Simulation summary

Compound	Symmetry	System	Method	Remark	Result	observed
monoclinic intermetallic VAu₄	C2/m	-	optB86b-vdW	-	total magnetic moment per atom 0.0 μ_B/atom	VAu4 (phase not stated): saturation moment per atom = 0.166 μB (4.2 K, at 44 kOe, ordered by annealing under compression)
bcc Al	-	-	DFT (r2SCAN)	-	volume per atom 16 Å³/atom	Al (Fm-3m): volume = 16.41 Å³/atom (diffraction)
Ba2AuO2F	R-3m	-	HSE06+BSE	-	binding energy E_bind of the lowest momentum-direct exciton 0.987 eV; lowest dipole-allowed exciton energy 2.656 eV; index of refraction n at a wavelength of 589 nm accounting for electron-hole attraction 2.041	-
cubic indium telluride In₇Te	Fm3̄m	ε = +1.6% along [111], all other strain components zero	hybrid DFT (HSE06)	doubtful	average DOS within approximately ±0.2 eV of the Fermi level 0.393 states/eV per atom	-
hexagonal lanthanum aluminum germanide LaAlGe	P6̄m2	-	LDA+SOC	-	computed electronic band gap 0.0 eV	LaAlGe (I41md): band gap = 0 eV (a metal, no gap)
trigonal lithium samarium palladium phosphide LiSmPd₂P₂	P3̄m1	uniaxial strain ∥ [11̄00]: +2.4%	DFT-PBEsol	-	computed electronic band gap 0.0 eV	-
tetragonal titanium germanide TiGe₂	I4/mmm	-	PBEsol+DMFT	-	largest long-lived d-shell local moment in the paramagnetic state 0.215 μB; maximum equal-time d-shell moment 1.649 μB; QP mass enhancement 1.156	-
tetragonal intermetallic Nb₅MoCo₄	P4/mmm	-	DFT (r2SCAN)	doubtful: a missing or small moment may come from starting with too little spin, or none	average DOS within approximately ±0.2 eV of the Fermi level 1.061 states/eV per atom	-
orthorhombic indium aluminum antimonide InAl₂Sb₃	Imm2	-	DFT (r2SCAN)	-	density ρ 4.726 g/cc; nearest-neighbor distance averaged over all atoms 2.698 Å; lattice constant a 4.455 Å; unit cell dimension b 13.36 Å; lattice constant c 6.306 Å; average nearest-neighbor distance at the 4-coordinate Sb site 2.730 Å	-
orthorhombic BaSeBr	Immm	-	DFT (r2SCAN)	-	volume per atom 37 Å³/atom	-
orthorhombic intermetallic Fe₅Co₂Ni	Cmm2	-	EAM (force field)	-	isotropic shear modulus μ (Hill approximation) 60.20 GPa; modulus of elasticity (Hill average) 161.5 GPa; Poisson's ratio (Hill) 0.341; polycrystalline longitudinal sound velocity 5.513 km s⁻¹; transverse sound velocity v_t of the polycrystalline aggregate 2.706 km s⁻¹; elastic-constant Debye temperature T_D 400.8 K	-
RuCo3GeSi3	R3	-	DFT (r2SCAN)	-	average DOS within approximately ±0.2 eV of the Fermi level 0.410 states/eV per atom; near-E_F spin polarization -55.50 %; largest local spin magnetic moment μ_spin 0.451 μB	-
hexagonal manganese nitride Mn₃N	P6₃22	-	DFT-PBEsol	-	total magnetic moment per atom 0.6 μ_B/atom	-
tetragonal silver zinc niobium oxide AgZnNbO₄	I4̄	+0.75% (001) biaxial strain	SG4	-	electron effective mass m* 0.61 m0	-
monoclinic intermetallic TaCu₅	C2/m	-	PET-OMat-S (machine-learned potential)	-	isotropic shear modulus μ (Hill approximation) 43.06 GPa; modulus of elasticity (Hill average) 117.7 GPa; Poisson's ratio (Hill) 0.367; polycrystalline longitudinal sound velocity 4.393 km s⁻¹; transverse sound velocity v_t of the polycrystalline aggregate 2.016 km s⁻¹; elastic-constant Debye temperature T_D 287.4 K	-
monoclinic hafnium niobium telluride Hf₂Nb₃Te₄	Cm	-	SG4	-	average DOS within approximately ±0.2 eV of the Fermi level 0.432 states/eV per atom	-